Simulation summary

DFT-PBEsol gives triclinic Si2GeN4 (P1, no. 1) (ε = +1% along [010], all other strain components zero) a lowest ω_opt(Γ) (< 0 if imaginary) of 144.4 1/cm, a relative permittivity εr (electronic contribution, averaged over directions) of 4.619 and a long-wavelength index of refraction (isotropic average) of 2.149. PBEsol+D3 gives CaCdZnS3 (P3m1) a V/N of 24.1 Å³/atom. DFT-PBEsol gives a sheet of BiScSeTe2 (+4.8% uniaxial strain along a shortest lattice vector) a unit cell dimension a of 4.278 Å, a cell parameter along the b axis of 7.114 Å, an avg. NN distance rNN of 2.874 Å, a separation of the outermost nuclei along the surface normal of 6.907 Å, a shortest bond length from Te to its first coordination sphere of 2.890 Å and a d_max from Te to its first coordination shell of 2.980 Å. SevenNet-0 (machine-learned potential) gives rhombohedral Li2NbBiO6 (R3, no. 146) (ε = -2.4% along [1-100], all other strain components zero) an energy relative to the unstrained structure of 3.151 meV/atom and a longitudinal stress in uniaxial tension (+) or compression (−) of -3.387 GPa. DFT (LDA) predicts that In3AlP3Sb (Amm2) has a V/N of 25.6 Å³/atom. DFT-PBEsol predicts that monoclinic PtAuSn6Bi2 (C2, no. 5) has an average nearest-neighbor distance at the 8-coordinate Pt site of 2.830 Å. In experiments on Cu2O (Pn-3m), the hole mass is 0.575 m_e (cuprite, time-resolved cyclotron resonance), the shear modulus is 10.35 GPa (Cu2O type, Hill average from single-crystal elastic constants, ultrasonic pulse), the Young's modulus is 30.1 GPa, the C11 is 116.5 GPa (pulse-echo) and the C12 is 105 GPa. DFT-PBEsol gives cubic Cu2O (Pn-3m, no. 224) a directionally averaged hole effective mass (harmonic mean) of 0.348 m_0, a Hill shear modulus of 5.65 GPa, an E_VRH of 16.72 GPa, a c11 of 140.1 GPa and a c12 of 125.2 GPa. DFT-PBEsol predicts that tetragonal ordered InAs0.5Sb0.5 (P-4m2, no. 115) has an incompressibility of 48 GPa. MACE-MPA-0 (machine-learned potential) predicts that RuIr3O8 (R-3) (-1.6% biaxial strain in the (0001) plane) has a V/N of 10.0 Å³/atom. PET-OMat-S (machine-learned potential) gives tetragonal CdInGaSe4 (I-4, no. 82) ((110) plane strained biaxially by -3%) a V/N of 27.3 Å³/atom. DFT-PBE predicts that fluorite-type CoSi2 (Fm-3m) (at 6 GPa) (remark: without LO-TO splitting) has a highest phonon wavenumber at q = 0 (without LO–TO splitting) of 355 1/cm. rev-vdW-DF2 gives trigonal AgInSn2 (P-3m1, no. 164) (remark: doubtful: it includes the strain energy of another functional's geometry) a formation energy of 0.06 eV per atom. DFT-HSE06 predicts that Cd2ZnS3 (P3m1) has a calculated direct gap Eg,dir of 2.249 eV. DFT-PBEsol gives 4H-SiC (P6_3mc, no. 186) (+2% [11-20] uniaxial strain) a lowest ω_opt(Γ) (< 0 if imaginary) of 186.2 1/cm. WC predicts that tetragonal HfZrNb2O8 (P-4m2, no. 115) ((001) plane strained biaxially by +1.5%) has a calculated energy gap of 0.00 eV. DFT-PBEsol predicts that hexagonal Co4InBi (P-6m2, no. 187) (at p = 12 GPa) has a magnetic moment per atom of 0.43 μ_B/atom. DFT-r2SCAN predicts that orthorhombic InAu3O2 (Pmma, no. 51) (ε = +2.25% along [001], all other strain components zero) has an electronic density of states near the Fermi level (within about 0.4 eV) of 0.153 states/eV per atom, an energy relative to the unstrained structure of 1.684 meV/atom and a longitudinal stress in uniaxial tension (+) or compression (−) of 1.508 GPa. DFT-PBEsol predicts that TlTaS3 (Pnma) (remark: doubtful: it includes the strain energy of another functional's geometry) has a formation energy of -0.80 eV per atom. mBJ predicts that monoclinic ScGa4Al3N8 (Pm, no. 6) (ε = -3% along [100], all other strain components zero) has an effective mass of electrons of 0.32 m_0. rev-vdW-DF2 predicts that orthorhombic In2B2N3P (Pmm2, no. 25) has a V/N of 15.4 Å³/atom. DFT-PBEsol predicts that rhombohedral SnCdTe2 (R-3m, no. 166) ([0001]–[11-20] shear strain: +3.38%) has an electronic density of states near the Fermi level (within about 0.2 eV) of 0.271 states/eV per atom, an average Fermi velocity of 6.557 10⁵ m/s, an energy relative to the unstrained structure of 2.680 meV/atom and a tangential stress of 0.883 GPa. DFT-PBEsol predicts that hexagonal CuFe (P-6m2, no. 187) ((10-10) plane strained biaxially by -2%) has a unit-cell parameter c of 4.146 Å, a density of 9.001 g/cm3, an avg. NN distance rNN of 2.424 Å, a shortest bond length from Cu to its first coordination sphere of 2.424 Å, a d_max from Cu to its first coordination shell of 2.525 Å and an out-of-plane strain ε⊥ for the (10-10) orientation of 2.355 %. In experiments on TiPt3 (Pm-3m), the volume is 14.80 Å³/atom (diffraction). DFT-r2SCAN predicts that L12 TiPt3 (Pm-3m) has a V/N of 15.1 Å³/atom. DFT-HSE06 predicts that monoclinic ordered Si0.5Ge2.5P4 (Pm, no. 6) has a calculated energy gap of 0.42 eV. DFT-PBE gives cubic Co3HgC (Pm-3m, no. 221) a lowest ω_opt(Γ) (< 0 if imaginary) of 120.7 1/cm. DFT-PBE gives trigonal ordered Cd0.25Zn0.75Te (P3m1, no. 156) (+1.5% [0001] uniaxial strain) a V/N of 31.2 Å³/atom. As measured, unstrained BaO (Fm-3m) has an electronic permittivity of 4 (square of refractive index) and a refractive index of 1.98 (at 589 nm, made by fusion). DFT-r2SCAN predicts that NiAs-type BaO ((0001) in-plane biaxial strain of +1%, no out-of-plane cell relaxation) has a lowest ω_opt(Γ) (< 0 if imaginary) of 75.93 1/cm, a relative permittivity εr (electronic contribution, averaged over directions) of 4.150, a long-wavelength index of refraction (isotropic average) of 2.037 and a ne − no of 0.040. PET-OMat-S (machine-learned potential) predicts that rhombohedral ordered SnSe0.5Te0.5 (R-3m, no. 166) (at p = 3 GPa) has a lowest ω_opt(Γ) (< 0 if imaginary) of 47.85 1/cm. In experiments on CdAu3 (P4/mmm), the volume is 17.46 Å³/atom (diffraction). MACE-MPA-0 (machine-learned potential) gives cubic CdAu3 (Pm-3m, no. 221) a V/N of 18.6 Å³/atom. DFT-HSE06 predicts that tetragonal SrSbSe2F (P4/nmm, no. 129) ((001) plane strained biaxially by +1.2%) (remark: doubtful: the step to a band edge, which was taken from another method's bands, may not hold here) has a calculated energy gap of 0.17 eV. DFT-PBE predicts that LiGaAsCl (I212121) (+2% biaxial strain in the (010) plane) (remark: without LO-TO splitting) has a highest phonon wavenumber at q = 0 (without LO–TO splitting) of 315 1/cm. DFT-PBEsol gives rhombohedral Cd2TiSnO6 (R3, no. 146) ((0001) plane strained biaxially by +1.6%) a V/N of 12.5 Å³/atom.